Within EAM (force field), B2 CoAl is found to have a longitudinal speed of sound in a polycrystal of 6.772 km/s, a transverse speed of sound in a polycrystal of 4.043 km/s and an elastic Debye temperature of 600.2 K. When it is measured, the Debye temperature is 630 K (calorimetric, adiabatic low-temperature calorimetry).
CsCl-type MgLu was studied in MACE-MPA-0 (machine-learned potential), where its longitudinal speed of sound in a polycrystal equals 3.502 km/s, its transverse speed of sound in a polycrystal equals 1.915 km/s and its elastic Debye temperature equals 214.6 K.
ordered Y3Al0.5Ga0.5C (Fm-3m, no. 225) was studied in PBEsol, where its longitudinal speed of sound in a polycrystal equals 5.952 km/s, its transverse speed of sound in a polycrystal equals 3.699 km/s and its elastic Debye temperature equals 430.5 K.
Within PET-OMAD-S+D3(BJ) (machine-learned potential), antifluorite Li2Te (Fm-3m) is found to have a longitudinal speed of sound in a polycrystal of 3.907 km/s, a transverse speed of sound in a polycrystal of 2.154 km/s and an elastic Debye temperature of 259.9 K.
Ba2FeTeO6 (Fm-3m, no. 225) was studied in PET-OMat-S (machine-learned potential), where its longitudinal speed of sound in a polycrystal equals 4.901 km/s, its transverse speed of sound in a polycrystal equals 2.269 km/s and its elastic Debye temperature equals 313.9 K.
the cadmium sulfide CdS (F-43m, no. 216) (keeping the CdSe lattice) was studied in PET-OMat-S+D3(BJ) (machine-learned potential), where its longitudinal speed of sound in a polycrystal equals 3.598 km/s, its transverse speed of sound in a polycrystal equals 2.070 km/s and its elastic Debye temperature equals 223.6 K. Measurements on unstrained CdS (P63mc) find a longitudinal speed of sound of 4.5 km/s (single crystal, 300 K, piezoelectrically active mode) and a Debye temperature of 215 K (from elastic constants, low-temperature limit, T = 0). Measurements on unstrained CdS (wurtzite, P63mc) find a transverse speed of sound of 1.84 km/s.
Within PET-OMAD-S (machine-learned potential), SrOs4Sb12 (Im-3) is found to have a longitudinal speed of sound in a polycrystal of 3.979 km/s, a transverse speed of sound in a polycrystal of 2.130 km/s and an elastic Debye temperature of 246.0 K.
Within CHGNet 0.3.0 (machine-learned potential), CsCl-type ScCd (under an applied pressure of 1 GPa) is found to have a longitudinal speed of sound in a polycrystal of 3.184 km/s, a transverse speed of sound in a polycrystal of 1.120 km/s and an elastic Debye temperature of 135.3 K.
Within AM05, NbN (Fm-3m) is found to have a longitudinal speed of sound in a polycrystal of 7.815 km/s, a transverse speed of sound in a polycrystal of 4.007 km/s and an elastic Debye temperature of 611.5 K. Experiment gives it a Debye temperature of 363 K (calorimetric, heat capacity). Experiment gives NbN (hexagonal epsilon-NbN, P63/mmc) a longitudinal speed of sound of 8.77 km/s (ceramic, 300 K, ultrasonic interferometry) and a transverse speed of sound of 4.91 km/s (ceramic, 300 K, ultrasonic interferometry).
rock-salt SnTe (Fm-3m) was studied in vdW-DF-cx, where its longitudinal speed of sound in a polycrystal equals 3.515 km/s, its transverse speed of sound in a polycrystal equals 2.040 km/s and its elastic Debye temperature equals 211.8 K. Measurements on it find a longitudinal speed of sound of 3005 m/s, or 3.005 km/s, a transverse speed of sound of 1750 m/s (ultrasonic pulse echo) and a Debye temperature of 132 K (cubic).
Hf3TiN4 (Pm-3m) was studied in MACE-MPA-0 (machine-learned potential), where its longitudinal speed of sound in a polycrystal equals 6.258 km/s, its transverse speed of sound in a polycrystal equals 3.403 km/s and its elastic Debye temperature equals 504.6 K.
Within SevenNet-0 (machine-learned potential), InAlO3 (Pm-3m) is found to have a longitudinal speed of sound in a polycrystal of 6.747 km/s, a transverse speed of sound in a polycrystal of 3.344 km/s and an elastic Debye temperature of 514.4 K.
Within PET-MAD-S 1.6 (machine-learned potential), intermetallic LuYOsZn (F-43m, no. 216) is found to have a longitudinal speed of sound in a polycrystal of 3.651 km/s, a transverse speed of sound in a polycrystal of 1.814 km/s and an elastic Debye temperature of 223.6 K.
Within PBE, rock-salt InN is found to have a longitudinal speed of sound in a polycrystal of 5.920 km/s, a transverse speed of sound in a polycrystal of 3.409 km/s and an elastic Debye temperature of 479.9 K. In experiments on InN (wurtzite, P63mc), the Debye temperature is 660 K (calorimetric, calorimetry).
HgTe (F-43m) was studied in PBE, where its longitudinal speed of sound in a polycrystal equals 2.644 km/s, its transverse speed of sound in a polycrystal equals 1.325 km/s and its elastic Debye temperature equals 133.2 K. Measurements on it find a longitudinal speed of sound of 2.76 km/s (298 K) and a Debye temperature of 142 K (sphalerite, 0 K).
cubic CsPbCl3 (Pm-3m) was studied in PET-OMat-S (machine-learned potential), where its longitudinal speed of sound in a polycrystal equals 2.961 km/s, its transverse speed of sound in a polycrystal equals 1.547 km/s and its elastic Debye temperature equals 153.6 K. Experiment gives CsPbCl3 (Pm-3m) a longitudinal speed of sound of 2.594 km/s (cubic perovskite, single crystal, 323 K, isotropic Hill average from single-crystal elastic constants, ultrasonic pulse), a transverse speed of sound of 1.166 km/s (cubic perovskite, single crystal, 323 K, isotropic Hill average from single-crystal elastic constants, ultrasonic pulse) and a Debye temperature of 119 K (cubic perovskite, 323 K, from elastic constants, from Hill average velocities, pulse ultrasonic elastic constants).